First-principles data

H4FePtO4 (P2/m) (using the H4FeNiO4 cell parameters) was studied in r2SCAN+rVV10, where its net magnetic moment equals 0.21 μB per atom. Within r2SCAN+D3(BJ)-ATM, LaBiAl2O6 (R32) (under biaxial strain of +2% in the (0001) plane, other dimensions fixed) is found to have a theoretical band gap of 3.09 eV. Within PBEsol, InAlN2 (P3m1) (at 4.5 GPa) is found to have a volume of 12.6 Å³ per atom. Within PBEsol, CeRu2Si2 (I4/mmm) (ε_biax = -1.5% in the (001) plane) is found to have a lattice constant a of 4.092 Å, a lattice constant c of 9.723 Å, a density of 8.127 g/cm³, a mean distance to the nearest neighbour of 2.517 Å, a shortest distance from Ru to its first shell of neighbours of 2.358 Å and a longest distance from Ru to its first shell of neighbours of 2.358 Å. In the lab, unstrained CeRu2Si2 (I4/mmm) shows a = 4.185, c = 9.794 Å (diffraction). Within PBE+D3(BJ), KNa2AuO2 (I4mm) (remark: doubtful) is found to have a hole mass (harmonic mean over directions) of 2.064 m_e. Hf2TiN3 (C2/m) was studied in WC, where its density of states within about 0.4 eV of the Fermi level equals 0.339 states/eV per atom. Within PET-OMat-S (machine-learned potential), TiMoRe2 (Fm-3m) is found to have a lowest optical phonon at the zone centre (negative if imaginary) of 170.0 cm⁻¹. Within vdW-DF-C09, BaPd2Sb2 (P4/mmm) is found to have a volume of 25.0 Å³ per atom. Pt3PdGeSi3 (Pm) was studied in PBEsol, where its volume equals 15.2 Å³ per atom. Within rev-vdW-DF2, nickel bromide (NiBr2) (P-3m1) is found to have a volume of 23.2 Å³ per atom. Measurements on NiBr2 (R-3m) find a volume of 24.21 Å³/atom (diffraction). niobium monoxide (NbO) (Pm-3m) (ε_biax = +1% in the (001) plane) was studied in PBEsol, where its density equals 7.250 g/cm³, its mean distance to the nearest neighbour equals 2.097 Å, its shortest distance from Nb to its first shell of neighbours equals 2.088 Å, its longest distance from Nb to its first shell of neighbours equals 2.117 Å and its strain normal to the (001) plane equals -0.365 %. As measured, unstrained NbO (Pm-3m) has a density of 7.3 g/cm³ (X-ray). A sheet of SbVN2Cl2 (-0.8% biaxial strain in its plane) was studied in PBEsol, where its density of states within about 0.2 eV of the Fermi level equals 0.386 states/eV per atom, its energy relative to the unstrained cell equals 1.196 meV/atom and its mean in-plane stress, positive in tension equals -1.020 N/m. LaGa2 (P6/mmm) was studied in r2SCAN, where its volume equals 24.0 Å³ per atom. When it is measured, the volume is 23.79 Å³/atom (diffraction). Within TPSS, vanadium carbide (VC) (P-6m2) is found to have a density of states within about 0.2 eV of the Fermi level of 0.677 states/eV per atom, a mean Fermi velocity of 2.805 10⁵ m/s, a spin polarisation near the Fermi level of -11.53 % and a largest spin moment on one atom of 0.620 μB. Within PBE, La2ScTiO6 (P4/mmm) is found to have a formation energy of -3.26 eV per atom. lead titanate (PbTiO3) (I4/mcm) was studied in MACE-MPA-0 (machine-learned potential), where its volume equals 12.6 Å³ per atom. In the lab, PbTiO3 (P4mm) shows a volume of 12.62 Å³/atom (298 K, diffraction). C15 HfCo2 (Fd-3m) (+3% uniaxial strain along [001]) was studied in PET-OMat-S (machine-learned potential), where its energy relative to the unstrained cell equals 5.731 meV/atom and its uniaxial stress, positive in tension equals 4.461 GPa. Ti7NbN8 (C2/m) ([100] axis strained uniaxially by +2%) was studied in PBEsol, where its volume equals 9.5 Å³ per atom. Within MS2, Ni4SiGe3 (Pm) (remark: doubtful: it includes the strain energy of another functional's geometry) is found to have a formation energy of -0.35 eV per atom. Sn5SSe4 (R-3m) was studied in PET-OMat-S (machine-learned potential) (remark: without LO-TO splitting), where its highest zone-center phonon frequency equals 199 cm⁻¹. Sc2InN3 (P-3m1) was studied in GW (G0W0@PBEsol), where its theoretical band gap equals 2.10 eV. Within r2SCAN, GeSi3O8 (Immm) (+1.5% biaxial strain in the (010) plane) is found to have a lowest optical phonon at the zone centre (negative if imaginary) of 223.2 cm⁻¹. Within r2SCAN, Ga3Al3As2Sb4 (Cm) (ε_biax = -1.6% in the (100) plane) is found to have a hole mass (harmonic mean over directions) of 0.197 m_e, an energy relative to the unstrained cell of 5.880 meV/atom and a mean in-plane stress, positive in tension of -2.195 GPa. Ru2CoNiSi8 (Cm) ([001] axis strained uniaxially by -1%) was studied in PET-OMat-S (machine-learned potential), where its volume equals 13.8 Å³ per atom.